DFT results

Co2Ni2Al3 (space group R-3m), +2.4% isotropic strain within the (0001) plane / MEAM (force field) / mean atomic volume: 13 Å³ per atom
TaVS5 (space group Pm), external pressure of 7.5 GPa / DFT-LDA / mean atomic volume: 16 Å³ per atom
Zn2In2O5 (space group P63/mmc) / GGA-PBE / mean atomic volume: 13 Å³ per atom
Zn4Sb2S (space group P4/mmm) / GGA-PBEsol / mean atomic volume: 22 Å³ per atom
Ti2AlN (space group P63/mmc) / SevenNet-0 (machine-learned potential) / mean atomic volume: 13 Å³ per atom
MgZn3S4 (space group Cm) / PBE+D3 / mean atomic volume: 20 Å³ per atom
titanium dioxide (space group P3_121) / PET-MAD-S 1.6+D3(BJ) (machine-learned potential) / mean atomic volume: 20 Å³ per atom; vs experiment: TiO2 (P42/mnm): volume 10.39 Å³/atom (300 K, diffraction)
GeSi3O8 (space group P2/m) / optB88-vdW / mean atomic volume: 8 Å³ per atom
Mo3CrN4 (space group P2/m), +3% isotropic strain within the (001) plane / PET-OMat-S (machine-learned potential) / mean atomic volume: 10 Å³ per atom
Li2PtF6 (space group P42/mnm), +3% biaxial strain in the (001) plane / GGA-PBEsol / mean atomic volume: 11 Å³ per atom; vs experiment: unstrained Li2PtF6 (P42/mnm): volume 10.93 Å³/atom (150 K, diffraction)
KScPb2O6 (space group Amm2) / SevenNet-l3i5 (machine-learned potential) / mean atomic volume: 16 Å³ per atom
Ti2Ru3RhAl2 (space group P4/mmm), -1% isotropic strain within the (001) plane / r²SCAN / mean atomic volume: 14 Å³ per atom
Sr2MgSn2O7 (space group P-42_1m) / rigid-ion Morse (force field) / mean atomic volume: 18 Å³ per atom
CdZn3Te4 (space group P3m1) / Stillinger-Weber (force field) / mean atomic volume: 30 Å³ per atom
orthorhombic barium titanate, -2.4% isotropic strain within the (100) plane / revPBE / mean atomic volume: 13 Å³ per atom; vs experiment: unstrained BaTiO3 (Amm2): volume 12.87 Å³/atom (diffraction)
InAlP2 (space group P-4m2), +0.5% strain applied along the [110] axis / MS2 / mean atomic volume: 23 Å³ per atom